Computed values

Cd4HgSeTe4 [I-4]
functional: r2SCAN+rVV10
remark: doubtful: it includes the strain energy of another functional's geometry
E$_{form}$: -0.47 eV/atom

iridium silicide (Ir$_3$Si) [I4/mcm, #140]
functional: LDA
mean density of states in a window of roughly ±0.2 eV centred on E$_F$: 0.561 states/eV per atom

InAlBP$_3$ [Pmn2$_1$, #31]
functional: HSE06
computed band gap E$_g$: 1.22 eV

lanthanum copper oxide (LaCuO$_2$) [P6$_3$/mmc, #194]
functional: PBEsol+D3(BJ)
atomic volume: 17.3 Å³ per atom
lab value: LaCuO2 (R-3m): volume 18.10 Å³/atom (diffraction)

MgGeO$_3$ [R32, #155]
functional: PBEsol
computed direct gap E$_g$,dir: 3.075 eV
lab value: MgGeO3 (Pbca): optical gap 5.68 eV (polycrystal, 295 K, diffuse reflectance)

potassium nitride (KN$_3$) [R-3m, #166]
functional: r2SCAN+D3(BJ)-ATM
E$_{form}$: -0.20 eV/atom
lab value: KN3 (I4/mcm): formation enthalpy -1.4 kJ/mol, or -0.00363 eV/atom (298 K)

sodium thallium bromide (NaTl$_3$Br$_4$) [Cmmm, #65], +3% uniaxial strain along [010], other dimensions held
functional: r2SCAN
strain energy per atom: 3.757 meV atom⁻¹
uniaxial stress (tension positive): 1.072 GPa

Hf3TaN4 [P4/mmm], on the lattice of Hf3ZrN4
functional: rev-vdW-DF2
mean density of states in a window of roughly ±0.2 eV centred on E$_F$: 0.316 states/eV per atom

V2B3 [Cmcm], +2% biaxial strain in the (001) plane
functional: r2SCAN
remark: without LO-TO splitting
highest phonon wavenumber at q = 0 (without LO–TO splitting): 920 cm-1

magnesium cadmium tin antimonide (MgCdSn$_2$Sb$_4$) [I-4, #82]
functional: SevenNet-l3i5 (machine-learned potential)
atomic volume: 36.1 Å³ per atom

ordered Cs$_{0.2}$Na$_{0.8}$Cl [Immm, #71]
functional: r2SCAN
computed direct gap E$_g$,dir: 5.372 eV

ordered MgS$_{0.5}$Te$_{0.5}$ [R3m, #160]
functional: r2SCAN
unit-cell parameter a: 4.275 Å
lattice parameter c: 42.27 Å
mass density: 3.102 g/cm³
mean nearest-neighbor separation: 2.562 Å
shortest Te–neighbor distance in the first coordination shell: 2.717 Å
largest Te–ligand distance in the first coordination shell: 2.788 Å

potassium yttrium sulfide (KYS$_2$) [P-3m1, #164], on the lattice of KBiS2
functional: M11-L
median ħω of optical transitions: 5.870 eV

MgCdInBi [Pmmm], -2.4% uniaxial strain along [001]
functional: PBEsol
atomic volume: 24.6 Å³ per atom

Sr$_2$PdAg intermetallic [R3m, #160]
functional: PET-MAD-S 1.6 (machine-learned potential)
K$_0$: 32 GPa

vanadium selenide (VSe) [P6$_3$/mmc, #194], -1% uniaxial strain along [0001]
functional: PBEsol
remark: not the ground state
lowest zone-centre optic mode frequency (negative when imaginary): 143.9 cm-1